First-principles data

trigonal ordered PtS0.8SeTe0.2 [P3m1], point defect S_Se^{0} (site 4 of 5), 45-atom cell; r2SCAN0 (remark: doubtful); calculated max. energy gap near EF 1.026 eV; calculated highest occupied to lowest unoccupied eigenvalue gap 1.026 eV
VP2O7 [C2/c]; r2SCANh (remark: doubtful); calculated max. energy gap near EF 3.299 eV
tetragonal yttrium orthovanadate [I41/amd]; DSH+SOC; calculated max. energy gap near EF 6.171 eV; calculated highest occupied to lowest unoccupied eigenvalue gap 6.171 eV [experimental value: optical gap = 4.0 eV (approximate absorption edge)]
RhGaSe3, sheet; HSE12s; calculated max. energy gap near EF 1.675 eV; calculated highest occupied to lowest unoccupied eigenvalue gap 1.675 eV
YSeF [P63/mmc], P substituting for Se, 1 in 8; HSE (remark: doubtful: a missing or small moment may come from starting with too little spin, or none); calculated max. energy gap near EF 2.074 eV
MgCd4Te5 [R3m]; HISS; calculated max. energy gap near EF 2.114 eV; calculated highest occupied to lowest unoccupied eigenvalue gap 2.114 eV
ceria (CeO2) [Fm-3m], W substituting for Ce, 1 in 16; vdW-DF-cx+U+SOC (remark: doubtful: the moment doesn't fit the electron count, so bands are partly filled on this k-mesh); calculated max. energy gap near EF 2.002 eV; calculated highest occupied to lowest unoccupied eigenvalue gap 0.064 eV [experimental value: undoped CeO2 (fluorite, Fm-3m): band gap = 3.23 eV (diffuse reflectance)]
monoclinic Ge2N2O [Cm], point defect Li_Ge, 1 in 12; HISS (remark: doubtful); calculated max. energy gap near EF 2.848 eV
In3AlO6 [P-6m2], neutral O vacancy (next to 4 In), 30-atom cell; evGW@r2SCAN; calculated max. energy gap near EF 3.161 eV; calculated highest occupied to lowest unoccupied eigenvalue gap 3.161 eV
TeBr4 [P-1]; PBEsol+D3(BJ); calculated max. energy gap near EF 1.968 eV; calculated highest occupied to lowest unoccupied eigenvalue gap 1.968 eV
CdI2-type SiS2 [P-3m1], Se substituting for S, 3.12% Se; M11; calculated max. energy gap near EF 6.420 eV; calculated highest occupied to lowest unoccupied eigenvalue gap 6.420 eV
orthorhombic ReCl2Br2 [Immm], point defect S_Cl, 1 in 12; PBEsol0; calculated max. energy gap near EF 1.626 eV; calculated highest occupied to lowest unoccupied eigenvalue gap 1.626 eV; total spin moment per cell 1 μ_B; maximum site-projected spin moment 1.351 μ_B
tetragonal ordered YIn1.5Al1.5N4 [P-4], point defect O_i^{0}, 32-atom cell; GGA-PBEsol (remark: doubtful); calculated max. energy gap near EF 0.580 eV
NiAs-type MgTe [P63/mmc], Ge substituting for Te, 2.78% Ge; DD-RSH-CAM (remark: doubtful: the cells may be in different spin or electronic states, so their differences needn't come from the stated change); calculated max. energy gap near EF 0.560 eV; calculated highest occupied to lowest unoccupied eigenvalue gap 0.560 eV [experimental value: undoped MgTe (F-43m): band gap = 3.6 eV]
rutile germania, point defect Br_O, 1 in 16; r2SCAN+rVV10; calculated max. energy gap near EF 1.311 eV; calculated highest occupied to lowest unoccupied eigenvalue gap 0.000 eV [experimental value: undoped GeO2 (rutile, P42/mnm): band gap = 4.68 eV]
monoclinic ordered GaP0.125As0.5Sb0.375 [Cm], point defect Sb_As^{0} (site 2 of 4), 32-atom cell; CAM-B3LYP+SOC; calculated max. energy gap near EF 2.966 eV; calculated highest occupied to lowest unoccupied eigenvalue gap 2.966 eV
trigonal Cd4HgZnS6 [P3m1], point defect Li_i^{0}, 36-atom cell; HSE; calculated max. energy gap near EF 1.566 eV; calculated highest occupied to lowest unoccupied eigenvalue gap 0.000 eV
trigonal Ga3PAs2 [P3m1], point defect V_Ga^{0} (site 4 of 6), 36-atom cell; HSE (remark: doubtful: a missing or small moment may come from starting with too little spin, or none); calculated max. energy gap near EF 0.762 eV; calculated highest occupied to lowest unoccupied eigenvalue gap 0.000 eV
rhombohedral Cr3GaHfSe8 [R3m], point defect V_Se^{0} (next to 2 Cr and 1 Hf), 26-atom cell; HSE (remark: doubtful: the moment doesn't fit the electron count, so bands are partly filled on this k-mesh); calculated max. energy gap near EF 0.309 eV; calculated highest occupied to lowest unoccupied eigenvalue gap 0.000 eV; total spin moment per cell 19.5 μ_B; maximum site-projected spin moment 3.622 μ_B
Mg2Y3CrS8 [R-3m], neutral H interstitial, 28-atom cell; HSE; calculated max. energy gap near EF 1.675 eV; calculated highest occupied to lowest unoccupied eigenvalue gap 0.000 eV; total spin moment per cell 7 μ_B; maximum site-projected spin moment 3.446 μ_B
orthorhombic Ba4Ti3O10 [Fmm2], point defect Hf_Ti (site 1 of 2), 1 in 6; HSE; calculated max. energy gap near EF 4.037 eV; calculated highest occupied to lowest unoccupied eigenvalue gap 4.037 eV
orthorhombic ordered Mg0.5Zn0.5O [Pmm2], point defect Al_Zn (site 2 of 3), 1 in 8; HSE; calculated max. energy gap near EF 3.192 eV; calculated highest occupied to lowest unoccupied eigenvalue gap 0.000 eV [experimental value: Mg0.5Zn0.5O (alloy): band gap = 4.5 eV (film, metastable solid solution)]
8H-SiC [P63mc], Mn substituting for Si (site 2 of 4), 3.12% Mn; HSE; calculated max. energy gap near EF 0.393 eV; calculated highest occupied to lowest unoccupied eigenvalue gap 0.000 eV; total spin moment per cell 3 μ_B; maximum site-projected spin moment 3.438 μ_B [experimental value: undoped SiC (8H, P63mc): band gap = 2.86 eV (indirect, exciton gap)]
Sr4CaO5 [I4/m]; r²SCAN; calculated max. energy gap near EF 3.869 eV; calculated highest occupied to lowest unoccupied eigenvalue gap 3.869 eV
SrGe2 [Pnma]; r2SCAN+D3(BJ)-ATM; calculated max. energy gap near EF 0.582 eV; calculated highest occupied to lowest unoccupied eigenvalue gap 0.582 eV
triclinic ZnAl2Se3Te [P1], point defect V_Te^{0}, 35-atom cell; HISS; calculated max. energy gap near EF 3.113 eV; calculated highest occupied to lowest unoccupied eigenvalue gap 3.113 eV
tetragonal ordered Mg0.4Cd0.2Zn0.4Se [I-4m2], point defect Cd_Zn^{0}, 30-atom cell; HSE; calculated max. energy gap near EF 2.429 eV; calculated highest occupied to lowest unoccupied eigenvalue gap 2.429 eV
wurtz-stannite MgCu2SiS4, point defect B_Si, 1 in 4; GGA-PBEsol; calculated max. energy gap near EF 1.915 eV; calculated highest occupied to lowest unoccupied eigenvalue gap 0.000 eV [experimental value: undoped MgCu2SiS4 (orthorhombic, Pmn21): band gap = 3.2 eV]
Mg2Mo3O8 [P63mc], Bi substituting for Mo, 1 in 6; HSE; calculated max. energy gap near EF 0.794 eV; calculated highest occupied to lowest unoccupied eigenvalue gap 0.000 eV
CsBaIrH6 [F-43m], Pd substituting for Ir, 1 in 8; HSE06+SOC; calculated max. energy gap near EF 2.717 eV; total spin moment per cell 0.996 μ_B; maximum site-projected spin moment 0.192 μ_B; largest orbital moment magnitude on any atom 0.033 μ_B
orthorhombic Sr4TiCoO8 [Cmmm], point defect N_O (next to 1 Co), 1 in 16; r²SCAN; calculated max. energy gap near EF 0.580 eV; calculated highest occupied to lowest unoccupied eigenvalue gap 0.580 eV
orthorhombic Cs2GeAs2 [Ibam], point defect Ba_Cs, 25% Ba; vdW-DF3-opt1; calculated max. energy gap near EF 0.509 eV; calculated highest occupied to lowest unoccupied eigenvalue gap 0.000 eV